Simulation summary

We ran r²SCAN on HfMoN2 in #187 (-1.5% biaxial strain in the (10-10) plane) and found that its lattice constant c is 10.07 Å, its density is 11.51 g/cm³, its mean distance to the nearest neighbour is 2.178 Å, its shortest distance from N to its first shell of neighbours is 2.125 Å, its longest distance from N to its first shell of neighbours is 2.356 Å and its strain normal to the (10-10) plane is 1.872 %.
We ran HSE06 on Sr4ZnCdO6 in #12 (at 6 GPa) and found that its theoretical band gap is 2.2 eV.
As measured, unstrained C14H4S12 (P-1) has a volume of 15.67 Å³/atom (292 K, diffraction). We ran r²SCAN+D3(BJ) on C14H4S12 in #2 (-1% biaxial strain in the (001) plane) and found that its volume is 15 Å³/atom.
When Pb2YNbO6 in #12 is calculated with mBJ, the theoretical band gap is 3.0 eV.
We ran PET-OMAD-S (machine-learned potential) on PbZrO3 in #11 (-2.4% uniaxial strain along [010]) and found that its energy relative to the unstrained cell is 3.527 meV/atom and its uniaxial stress, positive in tension is -3.542 GPa.
When Ni2AuCuIn2 in #156 is calculated with vdW-DF2 (remark: doubtful: it includes the strain energy of another functional's geometry), the formation energy is 0.2 eV/atom.
When CH3Cl in #14 is calculated with rVV10 (remark: doubtful), the hole mass (harmonic mean over directions) is 3.233 m_e.
When A15 Ti3Ir in #223 (-1% uniaxial strain along [001]) is calculated with BLYP, the density of states within about 0.2 eV of the Fermi level is 1.444 states/eV per atom.
When FeB2 in #191 (on the lattice of TaB2) is calculated with PET-OMat-S (machine-learned potential), the bulk modulus is 106 GPa.
When Ru6Al4SiGe in #12 (-1% uniaxial strain along [100]) is calculated with r²SCAN, the longest distance from Si to its first shell of neighbours is 2.559 Å and the mean transverse strain is 0.272 %.
When Al5N3PAs in #44 is calculated with PET-MAD-S 1.6 (machine-learned potential), the shear modulus (Hill average) is 65.77 GPa, the Young's modulus (Hill average) is 171.1 GPa, the Poisson's ratio (Hill average) is 0.301, the Vickers hardness (empirical estimate) is 9.931 GPa, the longitudinal speed of sound in a polycrystal is 8.324 km/s and the transverse speed of sound in a polycrystal is 4.445 km/s.
We ran r²SCAN+rVV10 on SnP in Cmc21 (remark: doubtful: it includes the strain energy of another functional's geometry) and found that its formation energy is 0.0 eV/atom.
When RbGaHf2O6 in #123 (+1.5% biaxial strain in the (110) plane) is calculated with r²SCAN (remark: doubtful: two programs disagree under PBEsol), the energy relative to the unstrained cell is 6.258 meV/atom.
We ran r²SCAN on MgTi2Pt9 in P4/mmm and found that its formation energy is -0.9 eV/atom.
We ran r²SCAN on Y2ScZn6Al6 in #69 (+2.4% uniaxial strain along [001], other dimensions held) and found that its mean distance to the nearest neighbour is 2.590 Å, its shortest distance from Y to its first shell of neighbours is 3.081 Å and its longest distance from Y to its first shell of neighbours is 3.428 Å.
When Pt2CoNiAl6 in Pm (+1.5% biaxial strain in the (001) plane) is calculated with PBEsol, the theoretical band gap is 0.0 eV.